Crystal, Symmetry, expt., Functional, Volume [Å3/atom]
orthorhombic NiNb2O6, "Pbcn, orthorhombic", volume = 11.09 Å³/atom (diffraction), r²SCANh, 11.1
tetragonal ScCu2, "I4/mmm, tetragonal", -, BEEF-vdW, 15.6